Calculated properties

Q: What does DFT-r2SCAN give for the (201) surface of cubic GeNb (P2<sub>1</sub>3)?
A: The electron work function is 4.2 eV.

Task: estimate the DFT-HSE06 result for Cu2ZnSiSe4 (I-42m).
Answer: calculated lowest direct bandgap 1.61 eV and calculated fundamental gap including spin–orbit effects 1.54 eV
Experiment gives Cu2ZnSiSe4 (orthorhombic, wurtzite-derived, Pmn21) a band gap of 2.2 eV. Experiment gives Cu2ZnSiSe4 (wurtz-stannite, Pmn21) a smallest direct gap of 2.35 eV (300 K).

Q: What does DFT-r2SCAN give for orthorhombic Eu<sub>2</sub>Ge (Pnma)?
A: The net magnetization is 4.7 μB/atom.

Q: What does DFT-r2SCAN give for orthorhombic N<sub>3</sub>Sc<sub>2</sub>Zr (Immm)?
A: The net magnetization is 0.0 μB/atom.

Q: What does r2SCAN+rVV10 give for zinc-blende MgSe (F-43m)?
A: The net magnetization is 0.0 μB/atom.

Task: estimate the DFT-HSE06 result for triclinic SeTe (P1).
Answer: calculated band gap 1.0 eV
As measured, Se0.5Te0.5 (alloy, P3121) has an optical gap of 0.75 eV (approximate, nominal composition, optical absorption).

Q: What does DFT-r2SCAN give for the (111) surface of cubic Fe<sub>3</sub>NiSi (P2<sub>1</sub>3)?
A: The surface formation energy is 2.2 J m⁻².

Q: What does DFT-r2SCAN give for a neutral V<sub>Sr</sub> center in tetragonal Cu<sub>2</sub>O<sub>2</sub>Sr (I4<sub>1</sub>/amd) (Sr-rich)?
A: The defect formation enthalpy ΔH<sub>f</sub> is 5.5 eV.

Task: estimate the RPA, on RPBE's structures result for the (001) surface of tetragonal Au<sub>3</sub>Nb<sub>2</sub> (I4/mmm) (sites: 1).
Answer: adsorption energy ΔE<sub>ads</sub> of H at the random-phase approximation (RPA) level 0.12 eV, adsorption energy ΔE<sub>ads</sub> of Cl at the random-phase approximation (RPA) level -0.83 eV and ΔΔE_ads(H − Cl) at the RPA level 0.95 eV

Task: estimate the DFT-r2SCAN result for trigonal barium cadmium tantalate (Ba<sub>3</sub>CdTa<sub>2</sub>O<sub>9</sub>) (P-3m1).
Answer: bulk modulus 146 GPa

Task: estimate the DFT-r2SCAN result for La2Zn5Pb (Cmcm).
Answer: net magnetization 0.0 μB/atom

Task: estimate the DFT-r2SCAN result for cubic B<sub>3</sub>Co<sub>10</sub>Fe (Fm-3m).
Answer: bulk modulus 224 GPa

Task: estimate the a calculation of effective masses (r2SCAN on HSE06's structure, without spin-orbit coupling) result for Mg2SnGeN4 (Pmn21).
Answer: splitting between the top two valence bands at the VBM 0.05 eV

Task: estimate the DFT-r2SCAN result for tetragonal CsNaTe (P4/nmm).
Answer: net magnetization 0.0 μB/atom

Q: What does revTPSS give for hexagonal B<sub>3</sub>Rh<sub>7</sub> (P6<sub>3</sub>mc)?
A: The cell volume per atom is 11 Å3/atom.

Q: What does HSE06+D3 give for tetragonal AgInTe<sub>4</sub>Zn<sub>2</sub> (I-42m)?
A: The net magnetization is 0.0 μB/atom.

Q: What does r2SCAN+rVV10 give for Rb4SiTe4 (P42/nmc)?
A: The ΔH<sub>f</sub> is -1.0 eV atom⁻¹.

Task: estimate the DFT-r2SCAN result for tetragonal O<sub>4</sub>PbZr (I4<sub>1</sub>/a) (remark: no self-trapped carrier was found).
Answer: self-trapping energy E<sub>ST</sub> for electrons 0.00 eV and E<sub>ST</sub> (electron localised on a metal or metalloid) 0.00 eV

Q: What does DFT-r2SCAN give for orthorhombic GaGe<sub>5</sub>NiY<sub>2</sub> (Amm2)?
A: The minimum swap energy ΔE<sub>swap</sub> over pairs of unlike atoms is 0.00 eV.

Task: estimate the r2SCANh result for monoclinic Be<sub>8</sub>Cd<sub>8</sub>O<sub>15</sub>S (C2).
Answer: net magnetization 0.0 μB/atom

Task: estimate the RPBE result for orthorhombic Ta<sub>6</sub>TiW<sub>5</sub> (Immm).
Answer: RPBE-calculated hydrogen adsorption energy ΔE_H* -0.91 eV, RPBE-calculated nitrogen adsorption energy ΔE_N* -2.55 eV and RPBE adsorption energy of H relative to that of N 1.642 eV

Task: estimate the DFT-r2SCAN result for L12-ordered CuPt<sub>3</sub>.
Answer: cell volume per atom 14 Å3/atom

Task: estimate the r2SCAN+rVV10 result for triclinic Ca<sub>35</sub>N<sub>12</sub>Te<sub>18</sub>W (P1).
Answer: net magnetization 0.0 μB/atom

Task: estimate the DFT-HSE06 result for cubic lithium zinc phosphide (LiZnP) (F-43m).
Answer: calculated lowest direct bandgap 2.51 eV, density ρ 3.65 g cm⁻³ and energy relative to competing phases -129 meV/atom

Q: What does DFT-r2SCAN give for hexagonal AsC<sub>2</sub>Hf<sub>3</sub> (P6<sub>3</sub>/mmc)?
A: The ΔH<sub>f</sub> is -1.1 eV atom⁻¹.

Q: What does DFT-r2SCAN give for hexagonal Ge<sub>7</sub>Na<sub>2</sub>Rh<sub>12</sub> (P-6)?
A: The density ρ is 9.18 g cm⁻³, the energy relative to competing phases is -8 meV/atom, the cohesive energy (E<sub>coh</sub>) is 5.00 eV atom⁻¹ and the D(E<sub>F</sub>) is 0.46 per eV per atom.

Task: estimate the r2SCAN+rVV10 result for orthorhombic OSb<sub>2</sub>Sr<sub>3</sub> (Cmcm).
Answer: calculated band gap 0.0 eV

Q: What does DFT-r2SCAN give for alpha-Si3N4 (P31c)?
A: The calculated lowest direct bandgap is 5.40 eV.
In experiments on it, the optical gap is 5.6 eV (powder, diffuse reflectance edge).

Task: estimate the DFT-HSE06 result for antiferroelectric lead(II) zirconate.
Answer: calculated lowest direct bandgap 3.86 eV and calculated fundamental gap including spin–orbit effects 3.57 eV

Q: What does r2SCAN+rVV10 give for monoclinic Al<sub>7</sub>BN<sub>8</sub> (Cm)?
A: The ΔH<sub>f</sub> is -1.5 eV atom⁻¹.

Q: What does DFT-r2SCAN give for the (0001) surface of hexagonal Co<sub>2</sub>La<sub>2</sub>Te (P6<sub>3</sub>/mmc)?
A: The electron work function is 4.8 eV.

Task: estimate the r2SCAN+rVV10 result for orthorhombic antiperovskite Ba<sub>3</sub>OSi.
Answer: bulk modulus 43 GPa